Calculated properties

DFT-PBEsol predicts that Cu3 In2 O6 Sc1 (C2/m) (+1% uniaxial deformation along [010]) (remark: doubtful) has a hole mass (harmonic mean over directions) of 3.216 m_e.
DFT-PBE predicts that Mg1 Zn2 (C2/c) has a density of states within about 0.2 eV of the Fermi level of 0.254 states/eV per atom and an energy relative to the P63/mmc structure of 82.88 meV/atom.
PBE+D3(BJ) predicts that Mo1 S1 Te1 (P3m1) has a lattice constant a of 3.320 Å, a lattice constant c of 25.72 Å, a density of 6.915 g/cm³, a mean distance to the nearest neighbour of 2.539 Å, a shortest distance from S to its first shell of neighbours of 2.414 Å and a longest distance from S to its first shell of neighbours of 2.438 Å.
DFT-r2SCAN predicts that Al3 N7 Sc4 (R$\bar{3}$m) (biaxially strained by +1% in the (0001) plane) has a lattice constant a of 3.088 Å, a lattice constant c of 52.12 Å, a density of 4.152 g/cm³, a mean distance to the nearest neighbour of 2.156 Å, a shortest distance from Al to its first shell of neighbours of 2.105 Å and a longest distance from Al to its first shell of neighbours of 2.125 Å.
optB88-vdW gives wurtzite AlSb an electron effective mass of 0.15 m_e. When AlSb (F-43m) is measured, the electron mass is 0.3 m_e (optical).
rSCAN predicts that Hg1 Te1 (P3$_{2}$21) has a calculated smallest direct gap of 0.972 eV. Experimentally, Hg1 Te1 (F-43m) has a band gap of 0 eV (a semimetal, at an unstated temperature).
GW (G0W0@PBE) predicts that CdI2-type NiO$_{2}$ has a calculated band gap of 1.5 eV.
DFT-r2SCAN gives ordered Hf$_{0.5}$Ti$_{0.5}$O$_{2}$ (Pc) (under uniaxial strain of +1.5% in the [001] direction, other dimensions fixed) a mean distance to the nearest neighbour of 1.930 Å, a shortest distance from Hf to its first shell of neighbours of 2.051 Å and a longest distance from Hf to its first shell of neighbours of 2.416 Å.
DFT-PBE predicts that C15 TaCo$_{2}$ (+3.6% uniaxial deformation along [001]) has a density of states within about 0.2 eV of the Fermi level of 1.434 states/eV per atom, a spin polarisation near the Fermi level of -27.01 %, a largest spin moment on one atom of 0.408 μB, an energy relative to the unstrained cell of 13.21 meV/atom and a uniaxial stress, positive in tension of 9.014 GPa.
rev-vdW-DF2 gives N1 W1 (P$\bar{6}$m2) (same cell size and shape as TaN) (remark: without LO-TO splitting) a highest zone-center phonon of 423 cm-1.
DFT-PBE predicts that Li2 O6 Ti1 W1 (R3) (under 3 GPa pressure) has a calculated smallest direct gap of 3.649 eV.
mBJ gives Cd5 S3 Se1 Te1 (Imm2) a calculated band gap of 1.6 eV.
PET-OMat-S (machine-learned potential) predicts that In2GaAlN4 (Pm) (-1% uniaxial strain along [010]) has an energy relative to the unstrained cell of 0.862 meV/atom and a uniaxial stress, positive in tension of -2.063 GPa.
MACE-MPA-0 (machine-learned potential) predicts that Cu1 Ni2 Sn1 (P3m1) (biaxially strained by -3% in the (0001) plane) has an energy relative to the unstrained cell of 23.21 meV/atom and a mean in-plane stress, positive in tension of -9.379 GPa.
GW (G0W0@PBE) predicts that Al1 B3 N4 (P3m1) (biaxially strained by -1% in the (11$\bar{2}$0) plane) has a calculated smallest direct gap of 6.676 eV.
SevenNet-0 (machine-learned potential) gives K2CuGaCl6 (Fm-3m) a volume of 24 Å³/atom.
PBE+D3(BJ) predicts that As1 Cl1 Hg2 (P3m1) (remark: doubtful) has a mean Fermi velocity of 3.517 10⁵ m/s.
DFT-r2SCAN predicts that Al2 Ti1 W1 (Pmmm) (shear strain of +2.25% between the [001] and [010] directions) has a calculated band gap of 0.0 eV.
DFT-PBEsol gives Ba2 O6 Sn1 Ti1 (Amm2) a volume of 13 Å³/atom.
DFT-r2SCAN predicts that LaPt3B (P6/mmm) (+1.6% biaxial strain in the (0001) plane) has a calculated band gap of 0.0 eV.
MACE-MPA-0+D3(BJ) (machine-learned potential) gives ordered Ge$_{0.5}$Si$_{0.5}$O$_{2}$ (Cc) a formation energy of -2.4 eV/atom.
DFT-PBE gives 3C-SiC (F$\bar{4}$3m) a lattice constant a of 4.378 Å, a density of 3.175 g/cm³ and a mean distance to the nearest neighbour of 1.896 Å. Experiment gives it a = 4.359 Å (3C, 300 K) and a density of 3.17 g/cm³ (β, fcc).
PBE0@PBE predicts that Nb1 O4 Y1 (Cmmm) has a calculated band gap of 5.0 eV. In experiments on Nb1 O4 Y1 (C2/c), the optical gap is 4.4 eV (at an unstated temperature, from Tauc plots of transmittance, on a single crystal).
DFT-r2SCAN gives Ge1 O6 Pb2 Ru1 (I4/m) a magnetic moment of 0.2 μB/atom.
DFT-PBE predicts that L10 NiFe (-4.5% biaxial (001) strain at constant perpendicular cell length) has a density of states within about 0.2 eV of the Fermi level of 0.700 states/eV per atom, a mean Fermi velocity of 4.086 10⁵ m/s, a spin polarisation near the Fermi level of -3.87 % and a largest spin moment on one atom of 2.294 μB. As measured, unstrained Fe0.5Ni0.5 (alloy, Fm-3m) has an ordered moment of 2.6 μB (for Fe, neutron diffraction and magnetometry).
EAM (force field) predicts that Cu3Pt (Fm-3m) has a volume of 12 Å³/atom.
DFT-PBEsol gives As1 In3 P1 Sb1 (P3m1) a volume of 29 Å³/atom.
mBJ predicts that Al1 La2 O6 Sc1 (P4/mmm) (under 8 GPa pressure) has a hole mass (harmonic mean over directions) of 0.842 m_e.
DFT-PBE gives Fe1 Lu1 Ni1 O4 (R3m) (biaxially strained by +3.6% in the (0001) plane) a largest spin moment on one atom of 3.048 μB and a mean in-plane stress, positive in tension of 5.758 GPa.
DFT-r2SCAN predicts that Al2 La3 O9 Ti1 (Cmmm) (+1.6% biaxial (001) strain at constant perpendicular cell length) has a magnetic moment of 0.1 μB/atom.
DFT-PBEsol gives As2 Ga4 In1 P3 (R3m) (biaxially strained by -2% in the (10$\bar{1}$0) plane) a volume of 22 Å³/atom.
DFT-PBE gives O4 Si1 Ti1 (R$\bar{3}$m) a density of 1.882 g/cm³, a mean distance to the nearest neighbour of 1.698 Å, a lattice constant a of 5.463 Å, a lattice constant c of 28.67 Å and a mean distance from the Ti site to its 4 nearest neighbours of 1.792 Å.